Computed values

Formula & Space group & Case & Theory & Remark & Vacuum work function [eV] & experiment \\
\hline
WTaS₄ & - & chlorine replacing sulfur (next to 1 Ta and 2 W) in a sheet, 12.5% Cl & r2SCAN meta-GGA & doubtful & 5.80 & - \\
CoNiSi2 & Pmm2 & (110) surface, 6.5 Å film & r2SCAN meta-GGA & doubtful & 4.91 & - \\
Cu₃Co(111) & Pm3̄m & 4.1 Å film & revPBE & - & 4.02 & - \\
MoHfN₂(112̄0) & P6̄m2 & 4.5 Å film & DFT (PBEsol) & - & 3.76 & - \\
VTaC(112̄0) & P3m1 & 7.5 Å film & WC & - & 3.18 & - \\
PtRu(112̄0) & P6̄m2 & 8.2 Å film & DFT (PBEsol) & - & 5.08 & - \\
face-centered cubic Ti(110) & - & 10.0 Å film & DFT (PBE) & - & 3.35 & Ti (P63/mmc): work function 4.3 eV (typical literature value) \\
Ga & Cmce & (010) surface, 15.5 Å film & DFT (PBE) & - & 4.50 & Ga (Cmce): work function 4.2 eV (metallic) \\
CdI2-type TiTe₂ & - & ultrathin sheet, 4 layers & r2SCAN+rVV10 & - & 4.96 & TiTe2 (1T-CdI2 type, P-3m1): work function 5.5 eV ((001) face, very-low-energy electron diffraction) \\
NiPtGeSi(100) & Pmn2₁ & 7.0 Å film & DFT (PBE) & - & 4.75 & - \\
GeCrTe₃ & - & neutral chromium monovacancy in a sheet, 30-atom cell & DFT (PBEsol) & - & 5.08 & - \\
Sn₂ZnNiMg₂(112̄0) & R3m & 4.4 Å film & DFT (PBEsol) & - & 4.03 & - \\
Ti₂GeSi₃(100) & C2 & 6.4 Å film & DFT (PBE) & - & 4.23 & - \\
SnMoSi(0001) & P3₂12 & 11.7 Å film & HSE03 & - & 4.26 & - \\
NiCoGe₂Si₂(112̄0) & R3m & 5.8 Å film & DFT (PBE) & - & 4.73 & - \\
Al₂CuSiN₄(112̄0) & P6̄m2 & 4.7 Å film & DFT (PBE) & - & 4.92 & - \\
TiN & - & thin (112̄0)-oriented layer, about 7 Å thick & DFT (PBE) & - & 3.86 & - \\
Y₃LaP₄(100) & I4/mmm & 5.8 Å film & DFT (PBE) & - & 3.70 & - \\
GaP & - & thin (110)-oriented layer, about 10 Å thick, with N for the outermost P & DFT (PBEsol) & - & 4.94 & - \\
Hf₅Te₄(001) & I4/m & 7.6 Å film & DFT (PBE) & - & 3.91 & - \\
AgCuSn & - & (001) film, about 13 Å thick, with In for the outermost Sn & r2SCAN meta-GGA & - & 4.35 & - \\
Pt₃Ta(100) & Pmmn & 9.1 Å film & r2SCAN meta-GGA & - & 5.07 & - \\
Ni₂Fe₃(001) & Immm & 13.3 Å film & vdW-DF-cx & - & 3.94 & - \\
Sr & - & thin (101̄0)-oriented layer, about 11 Å thick & r2SCAN meta-GGA & - & 2.54 & - \\